Calculated properties

[r2SCAN+rVV10] La3CrSbN3 (P6_3/m, hexagonal): net magnetic moment μ = 0.00 μ_B/atom
[r2SCAN with independent particles and HSE06's gap, where absorption reaches 1 per μm] magnesium silicofluoride (MgSiF6) (R-3, rhombohedral), gap: HSE06, wavelength: 157, thickness: 500: threshold energy hν for an absorption coefficient of 1 per micron = 10.96 eV
[r2SCAN+rVV10] rubidium tetrachlorocuprate(II) (Rb2CuCl4) (P2_1/c, monoclinic): net magnetic moment μ = 0.14 μ_B/atom
[DFT-PBE] sulphuric acid (H2SO4) (C2/c, monoclinic): density = 1.66 g/cc, formation energy ΔEcp relative to the most competing phases = -29 meV atom⁻¹, cohesive energy Ec = 4.00 eV atom⁻¹
[r2SCAN+rVV10] NiTcO3 (R-3, rhombohedral): density = 6.66 g/cc, cohesive energy Ec = 5.51 eV atom⁻¹
[r2SCAN+rVV10] cobalt dichloride (CoCl2) (Cmce, orthorhombic): formation energy per atom = -1.07 eV atom⁻¹; vs experimental value: CoCl2 (R-3m): formation enthalpy = -310.2 kJ/mol, or -1.072 eV/atom (298 K)
[DFT (r2SCAN)] delafossite CuRhO2 (R-3m, rhombohedral): density = 7.04 g/cc, formation energy ΔEcp relative to the most competing phases = -39 meV atom⁻¹, cohesive energy Ec = 4.56 eV atom⁻¹
[r2SCAN+rVV10] Th2O3I2 (P-3m1): formation energy per atom = -3.14 eV atom⁻¹
[DFT (r2SCAN)] Mn2SnN4 (Fd-3m): formation energy per atom = -0.29 eV atom⁻¹
[DFT (r2SCAN)] CuIrF7 (C2/m): density = 4.55 g/cc, formation energy ΔEcp relative to the most competing phases = 11 meV atom⁻¹, cohesive energy Ec = 3.60 eV atom⁻¹
[r2SCAN+U+rVV10] MnPdCl6 (P-31m, trigonal) (remark: the magnetic order is undecided): largest local moment = 4.45 μB, μ0M = 0.00 T, E(lowest non-FM order) − E(FM) = 0.0 meV per magnetic atom
[DFT-PBE] La2Au2InSb (I-42d, tetragonal): mean atomic volume = 28.8 Å³ per atom
[r2SCAN+D4] Ag2BiTeI3 (Cm, monoclinic): density = 6.64 g/cc, formation energy ΔEcp relative to the most competing phases = 34 meV atom⁻¹
[DFT-PBEsol] LiAgMn2O5 (C2/m): density = 4.84 g/cc
[r2SCAN+U+rVV10] Tl7V2O2Br8 (Immm): density = 7.41 g/cc, formation energy ΔEcp relative to the most competing phases = 62 meV atom⁻¹, electronic DOS g(EF) = 0.06 per eV per atom
[r2SCAN+rVV10] TlCl2 (I-42m, tetragonal): formation energy per atom = -1.01 eV atom⁻¹
[r2SCAN+U] gamma-manganese(III) oxyhydroxide (P2_1/c, monoclinic): largest local moment = 3.40 μB, μ0M = 1.39 T, E(lowest non-FM order) − E(FM) = 8 meV per magnetic atom
[DFT (r2SCAN)] KHgBO3 (P2_1/m, monoclinic): mean atomic volume = 15.4 Å³ per atom
[r2SCAN+U+rVV10] Rb2NiCrCl6 (I4/mmm): mean atomic volume = 23.8 Å³ per atom
[DFT-PBE] La2Ir3Si3 (I-4m2, tetragonal): formation energy per atom = -0.98 eV atom⁻¹
[r2SCANh] Hf4Sb2O13 (Ima2, orthorhombic): formation energy per atom = -2.91 eV atom⁻¹
[DFT (r2SCAN)] ScCu4Be (P63mc): mean atomic volume = 12.5 Å³ per atom
[hybrid DFT (HSE06)] cubic perovskite cesium trichlorostannate: calculated Eg^dir = 1.30 eV; vs experimental value: band gap = 2.83 eV (cubic perovskite, powder, 300 K, UV-visible diffuse reflectance)
[hybrid DFT (HSE06)] Sr3Lu8ZnO16 (Pm, monoclinic): net magnetic moment μ = 0.00 μ_B/atom
[GW (G0W0@r2SCAN)] o-silicon diphosphide (Pnma, orthorhombic), start: r²SCAN: calculated energy gap = 2.41 eV; vs experimental value: optical gap = 2.06 eV (5.5 K, A-exciton photoluminescence)
[r2SCAN+U+rVV10] VO (Amm2): density = 5.58 g/cc, formation energy ΔEcp relative to the most competing phases = 34 meV atom⁻¹; vs experimental value: VO (Fm-3m): density = 5.55 g/cm³ (298 K)
[hybrid DFT (HSE06)] BiXeBr3 (Cmc21): calculated Eg^dir = 2.53 eV
[DFT (r2SCAN)] NaBa2Cd2Bi4 (C2/m, monoclinic), no spin: formation energy per atom = -0.65 eV atom⁻¹
[PBEsol+U+V (U and V by linear response)] MgMnCl4 (Fdd2, orthorhombic), element: Mn: largest magnetic moment on any atom calculated with PBEsol+U+V = 4.50 μB
[DFT (r2SCAN)] Sr2PtIrO5 (P4/m, tetragonal), no spin: density = 8.69 g/cc, cohesive energy Ec = 5.16 eV atom⁻¹, electronic DOS g(EF) = 0.319 per eV per atom
[hybrid DFT (HSE06)] AgTiO2F (Pnma): calculated Eg^dir = 2.62 eV
[r2SCAN+U] CoGaAl2O6 (R3, rhombohedral), no spin: mean atomic volume = 8.8 Å³ per atom